Simulation summary

| crystal | space group | system | theory | remark | result | experiment |
|---|---|---|---|---|---|---|
| YLuSi2O7 | C2 | - | SevenNet-0 (machine-learned potential) | - | bulk modulus K 142 GPa | - |
| beta-germanium nitride | - | - | GGA-PBEsol | doubtful | hole effective mass (harmonic mean over directions) 8.359 m_0 | - |
| ScIn2GaO6 | R3 | +2% uniaxial strain along [1-100], other dimensions held | LDA | doubtful | hole effective mass (harmonic mean over directions) 1.957 m_0 | - |
| intermetallic ScGd | Pm-3m, no. 221 | - | LDA | not the ground state | ΔEf 0.06 eV/atom | - |
| rubidium hexafluorostannate (Rb2SnF6) | P-3m1, no. 164 | - | LDA | - | calculated electronic band gap 5.07 eV | - |
| Au2ZnSiH8 | P3m1, no. 156 | - | LDA | doubtful | DOS near EF (about ±0.4 eV) 0.137 states/eV per atom | - |
| SiCO4 | C2221, no. 20 | - | PBE0@PBE | - | calculated min. direct gap 9.058 eV | - |
| Hf2GeO6 | Immm, no. 71 | - | GGA-PBE | without LO-TO splitting | ω_max(Γ) 658 1/cm | - |
| TiSiC2 | P3m1, no. 156 | - | SevenNet-0 (machine-learned potential) | - | atomic volume 11.7 Å³ per atom | - |
| cadmium mercury zinc selenide (Cd5HgZn2Se8) | P3m1, no. 156 | +2% uniaxial strain along [0001], other dimensions held | SevenNet-l3i5+D3(BJ) (machine-learned potential) | - | strain energy per atom 2.886 meV/atom; σ (uniaxial, tension positive) 1.678 GPa | - |
| intermetallic YPt2Ga2 | I4/mmm, no. 139 | - | r²SCAN | - | DOS near EF (about ±0.2 eV) 0.457 states/eV per atom | - |
| intermetallic TiCuAl2 | Imm2, no. 44 | +3% uniaxial strain along [010] | GGA-PBE | - | DOS near EF (about ±0.2 eV) 0.862 states/eV per atom; ⟨vF⟩ 3.415 10⁵ m/s; strain energy per atom 7.330 meV/atom | - |
| intermetallic CuZr | Cm, no. 8 | +2.4% biaxial strain in the (100) plane | GGA-PBEsol | - | atomic volume 17.1 Å³ per atom | - |
| titanium niobium germanide (TiNbGe4) | F222, no. 22 | - | SCAN | - | atomic volume 15.9 Å³ per atom | - |
| indium gallium phosphide (InGaP2) | P3m1, no. 156 | -2% uniaxial strain along [1-100] | GFN1-xTB (tight binding) | - | strain energy per atom 2.470 meV/atom; σ (uniaxial, tension positive) -1.669 GPa | - |
| intermetallic Fe3Co | P4/mmm, no. 123 | - | r²SCAN | - | magnetic moment per atom 2.42 Bohr magnetons per atom | Fe0.75Co0.25 (alloy, Im-3m): saturation moment per atom 2.45 μB (magnetization) |
| SiGe | P-3m1, no. 164 | +1.5% biaxial strain in the (0001) plane | GFN1-xTB (tight binding) | without LO-TO splitting | ω_max(Γ) 412 1/cm | Si0.5Ge0.5 (diamond-type random alloy, Fd-3m): highest zone-centre phonon 490 cm⁻¹ (film, 300 K, Raman scattering) |
| Cd3TeS2 | Cmc21, no. 36 | +3.6% uniaxial strain along [100] | HSE06@PBE | - | calculated min. direct gap 1.671 eV | - |
| CoHgAsBr | P3m1, no. 156 | - | SevenNet-l3i5 (machine-learned potential) | - | C44 3.70 GPa; Poisson's ratio (Hill) 0.378; longitudinal wave velocity of the polycrystalline aggregate 2.251 km/s; transverse sound velocity vt of the polycrystalline aggregate 0.998 km/s; ΘD (elastic) 116.7 K | - |
| brownmillerite Sr2In2O5 | Ima2, no. 46 | - | GGA-PBE | - | atomic volume 16.1 Å³ per atom | volume 15.46 Å³/atom (diffraction) |
| hcp magnesium | P63/mmc, no. 194 | at 0.5 GPa | GGA-PBE | doubtful | ⟨vF⟩ 9.221 10⁵ m/s | - |
| aluminum chloride (AlCl3) | - | nanosheet | r²SCAN | - | calculated min. direct gap 6.364 eV | - |
| hafnium zirconium titanium oxide (Hf2ZrTiO8) | I-42m, no. 121 | +0.8% uniaxial strain along [100] | GLLB-SC | - | electron band mass 3.42 m_0 | - |
| intermetallic Li2SrGa2 | I4/mmm, no. 139 | +1% biaxial strain in the (001) plane | GGA-PBEsol | without LO-TO splitting | ω_max(Γ) 346 1/cm | - |